First-principles data

NiGeO3 [R-3], (0001) surface, 18.2 Å film
functional: r²SCAN+rVV10
maximum local spin moment: 1.682 μB

cadmium ferrite (CdFe2O4) [I4_1/amd]
functional: WC
maximum local spin moment: 3.728 μB

copper(II) sulfate (CuSO4) [P2_1/m]
functional: PBEsol+D3
remark: not the ground state
maximum local spin moment: 0.567 μB
experiment: CuSO4 (Pnma): ordered moment 1 μB (for Cu, roughly, by neutron diffraction)

Cd5ZnSTe5 [Pmm2], neutral Cd_i, calculated in a cell of 24 atoms
functional: r²SCAN+rVV10
maximum local spin moment: 0.023 μB

Cs2GeI4 [I4/mmm], neutral V_I (next to 2 Ge), calculated in a cell of 35 atoms
functional: hybrid DFT (HSE06)
maximum local spin moment: 0.145 μB

Cr2TiO4 [C2/c]
functional: DFT (PBEsol)
remark: doubtful: it relaxed to a cell whose proportions differ from the given one's by over 8%
maximum local spin moment: 2.859 μB

RbAuHgS2 [P-1], As substituting for S, 1 in 12
functional: DFT (r2SCAN)
maximum local spin moment: 0.231 μB

SrPuO4(11-20) slab [R-3m], slab thickness = 5.8 Å
functional: hybrid DFT (HSE06)
maximum local spin moment: 2.783 μB

ilmenite-type zinc metatitanate, Re_Ti, 1 out of 8
functional: DD-RSH-CAM
remark: doubtful: differences from other cells or methods may come from unequal k-meshes, smearings or other settings
maximum local spin moment: 1.785 μB

Rb2NaCrF6 [Fm-3m], (110) surface, 8.9 Å film
functional: r²SCAN+rVV10
maximum local spin moment: 2.540 μB

AgCo4MnTe5Se3 [Cm]
functional: hybrid DFT (HSE06)
maximum local spin moment: 4.266 μB

monoclinic ferric arsenate, Ni_Fe, 1 out of 8
functional: DFT (PBEsol)
remark: not the ground state
maximum local spin moment: 3.789 μB

cobalt(II) chromate (CoCrO4) [Cmcm], (110) surface plane, slab thickness = 13.4 Å
functional: hybrid DFT (HSE06)
remark: doubtful: two programs disagree under PBEsol
maximum local spin moment: 2.717 μB

wolframite-type MgWO4 [P2/c], Mo substituting for Mg, 1 in 4
functional: HISS
remark: doubtful: differences from other cells or methods may come from unequal k-meshes, smearings or other settings
maximum local spin moment: 1.983 μB

Ba2NiF6 [P-3m1]
functional: SOGGA
maximum local spin moment: 1.654 μB
experiment: Ba2NiF6 (tetragonal, I4/mmm): ordered moment 1.9 μB (for Ni, 4.2 K)

LaNiO6I(11-20) slab [P312], slab thickness = 7.8 Å
functional: SOGGA
maximum local spin moment: 0.721 μB

W2MoCrN4 [P-62m]
functional: DFT (PBEsol)
remark: doubtful
maximum local spin moment: 0.195 μB

Gd7RuI12 [R-3]
functional: DFT (PBEsol)
remark: doubtful
maximum local spin moment: 6.984 μB

CsH2N [P1], neutral V_Cs, calculated in a cell of 52 atoms
functional: hybrid DFT (HSE06)
remark: doubtful: the result may have an error that comes from the set-up or the analysis
maximum local spin moment: 0.091 μB

K2MnCl4Br2 [I4/mmm]
functional: DFT (PBEsol)
maximum local spin moment: 2.877 μB
magnetocrystalline anisotropy energy (positive for an easy axis): -0.043 meV/atom
K_u: -0.265 MJ/m³
orbital magnetic moment of the most magnetic element: -0.005 μB

NiCO5 [P1], sheet, 2 layers
functional: LDA+U
remark: doubtful: the run may have ended in a false, metastable or unconverged electronic or spin state
maximum local spin moment: 1.521 μB

Mg11SbZn6S18 [P1]
functional: DFT (r2SCAN)
maximum local spin moment: 0.331 μB

NbMoHf2O8 [C222]
functional: DFT (r2SCAN)
maximum local spin moment: 2.401 μB

ordered In0.875Al0.125As [R3m], neutral V_As (site 7 of 8), calculated in a cell of 48 atoms
functional: r²SCAN+D3(BJ)-ATM
maximum local spin moment: 0.098 μB